Calculated properties

Within MACE-MPA-0 (machine-learned potential), Al₂CoCu (P4/mmm, No. 123) ([110] axis strained uniaxially by +0.8%) (remark: without LO-TO splitting) is found to have a highest phonon wavenumber at q = 0 (without LO–TO splitting) of 347 1/cm.

BPS₄ (I222, No. 23) (biaxial ε∥ = +2.4%, (001) plane) was studied in CHGNet 0.3.0+D3(BJ) (machine-learned potential) (remark: doubtful: it relaxed to a cell whose proportions differ from the given one's by over 8%; without LO-TO splitting), where its highest phonon wavenumber at q = 0 (without LO–TO splitting) equals 430 1/cm.

WSeTe (P6̄m2, No. 187) (biaxial ε∥ = +1.5%, (0001) plane) was studied in DFT (LDA) (remark: without LO-TO splitting), where its highest phonon wavenumber at q = 0 (without LO–TO splitting) equals 292 1/cm.

hcp Zr (biaxial ε∥ = +1.5%, (101̄0) plane) was studied in EAM (force field) (remark: without LO-TO splitting), where its highest phonon wavenumber at q = 0 (without LO–TO splitting) equals 181 1/cm.

TaCu (P63/mmc) was studied in PET-OMat-S (machine-learned potential) (remark: without LO-TO splitting), where its highest phonon wavenumber at q = 0 (without LO–TO splitting) equals 360 1/cm.

CsRbHfF6 (P3m1) was studied in PET-MAD-S 1.6 (machine-learned potential) (remark: without LO-TO splitting), where its highest phonon wavenumber at q = 0 (without LO–TO splitting) equals 567 1/cm.

Within DFT-r2SCAN, NaBiTi₂O₆ (R3, No. 146) ([0001] axis strained uniaxially by +0.8%) (remark: without LO-TO splitting) is found to have a highest phonon wavenumber at q = 0 (without LO–TO splitting) of 815 1/cm.

Within PET-OMAD-S (machine-learned potential), SnGeSiN₄ (I2₁2₁2₁, No. 24) (remark: without LO-TO splitting) is found to have a highest phonon wavenumber at q = 0 (without LO–TO splitting) of 866 1/cm.

ordered PbS₀.₅Se₀.₅ (C2/m, No. 12) was studied in MACE-MPA-0 (machine-learned potential) (remark: without LO-TO splitting), where its highest phonon wavenumber at q = 0 (without LO–TO splitting) equals 236 1/cm.

Within DFT-PBE, L21 Ni₂MnGa (remark: without LO-TO splitting) is found to have a highest phonon wavenumber at q = 0 (without LO–TO splitting) of 246 1/cm.

Cd₆Se₅Te (Cm, No. 8) was studied in PET-MAD-S 1.6 (machine-learned potential) (remark: without LO-TO splitting), where its highest phonon wavenumber at q = 0 (without LO–TO splitting) equals 190 1/cm.

Within DFT-PBE, zinc blende SiC ([001] axis strained uniaxially by -0.5%) (remark: without LO-TO splitting) is found to have a highest phonon wavenumber at q = 0 (without LO–TO splitting) of 777 1/cm. In the lab, unstrained SiC (3C (zinc blende), F-43m) shows a highest zone-centre phonon of 797.5 cm⁻¹ (292 K, FTIR reflectance).

Within DFT-r2SCAN, ordered ZnSe₀.₅Te₀.₅ (P3m1, No. 156) (remark: without LO-TO splitting) is found to have a highest phonon wavenumber at q = 0 (without LO–TO splitting) of 209 1/cm.

TiN (Fm-3m) (on the lattice of ZrN) was studied in DFT-PBE (remark: without LO-TO splitting), where its highest phonon wavenumber at q = 0 (without LO–TO splitting) equals 242 1/cm.

Within PET-OMat-S (machine-learned potential), Na3Hg (Fm-3m) (at 1.5 GPa) (remark: without LO-TO splitting) is found to have a highest phonon wavenumber at q = 0 (without LO–TO splitting) of 156 1/cm.

Within MACE-MPA-0 (machine-learned potential), Sc₂ReO₅ (P4/n, No. 85) (remark: without LO-TO splitting) is found to have a highest phonon wavenumber at q = 0 (without LO–TO splitting) of 756 1/cm.

rock-salt NaCl (Fm-3m) was studied in DFT-PBE (remark: without LO-TO splitting), where its highest phonon wavenumber at q = 0 (without LO–TO splitting) equals 152 1/cm. In the lab, NaCl (Fm-3m) shows a highest zone-centre phonon of 164 cm⁻¹ (film, far-infrared transmission).

Within DFT (LDA), Al₃Au (Pm3̄m, No. 221) (remark: without LO-TO splitting) is found to have a highest phonon wavenumber at q = 0 (without LO–TO splitting) of 309 1/cm.

CuPt-type In₀.₅Ga₀.₅P (biaxial ε∥ = -2.4%, (101̄0) plane) was studied in GFN1-xTB (tight binding) (remark: without LO-TO splitting), where its highest phonon wavenumber at q = 0 (without LO–TO splitting) equals 367 1/cm. Experimentally, unstrained In0.5Ga0.5P (alloy, F-43m) has a highest zone-centre phonon of 372 cm⁻¹ (infrared transmission).

Within DFT-PBEsol, ordered Hf₀.₂₅Zr₀.₇₅O₂ (C222, No. 21) (remark: without LO-TO splitting) is found to have a highest phonon wavenumber at q = 0 (without LO–TO splitting) of 785 1/cm.

ordered Sn₀.₂₅Si₀.₇₅ (P4̄m2, No. 115) ((110) biaxial strain, ε∥ = +2%, ε⊥ = 0) was studied in SevenNet-0 (machine-learned potential) (remark: without LO-TO splitting), where its highest phonon wavenumber at q = 0 (without LO–TO splitting) equals 398 1/cm.

CsCl-type YAu was studied in PET-OMat-S (machine-learned potential) (remark: without LO-TO splitting), where its highest phonon wavenumber at q = 0 (without LO–TO splitting) equals 95 1/cm.

InGaAsSb (Pmm2, No. 25) (biaxial ε∥ = -3%, (001) plane) was studied in DFT-PBEsol (remark: without LO-TO splitting), where its highest phonon wavenumber at q = 0 (without LO–TO splitting) equals 234 1/cm.

KNbCl6 (F-43m) (+1.6% biaxial strain in the (001) plane) was studied in PBE+D3(BJ) (remark: without LO-TO splitting), where its highest phonon wavenumber at q = 0 (without LO–TO splitting) equals 361 1/cm.